Computed values

According to DFT-LDA, In6PAs4Sb (Pmm2, no. 25) (remark: doubtful: it includes the strain energy of another functional's geometry) has a ΔEf of -0.2 eV per atom.
At the HSE06 hybrid DFT level, V6PtAl (Pm-3) (remark: without LO-TO splitting) shows a highest optical phonon frequency at Γ of 366 cm-1.
According to HSE06 hybrid DFT, Cu3BiSe4 (P-43m) (remark: doubtful: it includes the strain energy of another functional's geometry) has a ΔEf of -0.2 eV per atom.
At the PET-MAD-S 1.6 (machine-learned potential) level, ordered Sn1.5Ge1.5Pb (R3m, no. 160) shows a ΔEf of 0.1 eV per atom.
According to HSE06 hybrid DFT, NaInRuH6 (P312, no. 149) has a ΔEf of -0.2 eV per atom.
According to SevenNet-l3i5 (machine-learned potential), CsO4I (F-43m, no. 216) (remark: without LO-TO splitting) has a highest optical phonon frequency at Γ of 813 cm-1.
According to DFT (PBEsol), GaAlBN3 (Imm2, no. 44) has a lowest ω_opt(Γ) (< 0 if imaginary) of 203.0 cm-1, a mean electronic dielectric constant ε∞ of 5.193 and a polarization-averaged long-wavelength refractive index of 2.279.
According to AM05, InGa2Al2N5 (R3m) has a harmonic average of the effective mass of holes over crystal directions of 0.574 m0.
At the r2SCAN meta-GGA level, NaRuF6 (R-3, no. 148) (remark: doubtful) shows an a-axis lattice constant of 5.231 Å. As measured, NaRuF6 (R-3) has a = 5.31, c = 14.77 Å (powder XRD).
At the r2SCAN meta-GGA level, Al4NAsSb2 (R3m) shows a ρ_calc of 4.033 g cm⁻³, a mean nearest-neighbor separation of 2.328 Å, an a-axis lattice constant of 3.986 Å, a lattice parameter c of 39.53 Å and a ⟨d⟩ from the N site to its 4 NNs of 2.225 Å.
At the HSE06+D3(BJ) level, ordered CdBr1.25Cl0.75 (Pm, no. 6) shows a conduction-band effective mass of 0.30 m0.
According to DFT-LDA, B3NP2 (Imm2) has a conduction-band effective mass of 0.39 m0.